[revPBE+D3] BaSm2CuO5 in Pnma (remark: 4f levels left out): theoretical VBM–CBM gap = 0.88 eV
[HISS] cubic Bi4Ge3O12 in I-43d, on the r2SCAN structure: theoretical VBM–CBM gap = 5.61 eV; vs experimental value: band gap 4.1 eV (eulytite, 298 K, approximate)
[r2SCAN+D3] Tl-2212 (Tl2Ba2CaCu2O8): theoretical VBM–CBM gap = 0.00 eV
[B3LYP] zinc-blende BeSe in F-43m: theoretical VBM–CBM gap = 4.19 eV; vs experimental value: band gap 4.2 eV
[r2SCAN's gap plus its shift to 300 K, by r2SCAN's harmonic phonons, and in part a learned potential's expansion of a structure that it relaxed and DFT didn't] hexagonal K2ReH9 in P-62m, on the r2SCAN structure: theoretical VBM–CBM gap = 3.81 eV
[r2SCAN0] zinc-blende CdS in F-43m: theoretical VBM–CBM gap = 3.04 eV; vs experimental value: band gap 2.42 eV (sphalerite, 298 K)
[PBE0] cubic LaB6 in Pm-3m: theoretical VBM–CBM gap = 0.00 eV
[DFT-HSE06] defect chalcopyrite ZnGa2S4: theoretical VBM–CBM gap = 3.50 eV
[DFT-HSE06] cubic Cr23C6 in Fm-3m: theoretical VBM–CBM gap = 0.00 eV; vs experimental value: band gap 0 eV (metallic, no gap)
[HSE06 with spin-orbit coupling] RbSn2Br5 in I4/mcm, on the r2SCAN+rVV10 structure: theoretical VBM–CBM gap = 2.95 eV; vs experimental value: optical gap 3.08 eV (powder, 295 K, diffuse reflectance)
[HSEsol] monoclinic Ti3O5(OH)2 in C2/m: theoretical VBM–CBM gap = 4.88 eV; vs experimental value: Ti3O5(OH)2 (layered trititanate, C2/m): band gap 3.65 eV (nanostructure, UV-vis diffuse reflectance)
[G0W0 from r2SCAN with spin-orbit coupling] monoclinic MnPS3 in C2/m, on the r2SCAN+rVV10 structure: theoretical VBM–CBM gap = 3.12 eV; vs experimental value: band gap 2.94 eV (layered MPS3 structure, 5 K, optical)
[B3LYP] rhombohedral GaF3: theoretical VBM–CBM gap = 7.39 eV; vs experimental value: band gap 9.8 eV
[HSE06, corrected for spin-orbit coupling] monoclinic Bi4O3(BO3)2 in P21/c: theoretical VBM–CBM gap = 3.63 eV; vs experimental value: band gap 3.02 eV
[BLYP] monoclinic CuO in C2/c: theoretical VBM–CBM gap = 0.00 eV
[PBEsol with ACBN0's U's] orthorhombic Sr2SnS3F2 in Pnma, on the r2SCAN structure: theoretical VBM–CBM gap = 2.94 eV; vs experimental value: Sr2SnS3F2 (orthorhombic): band gap 3.06 eV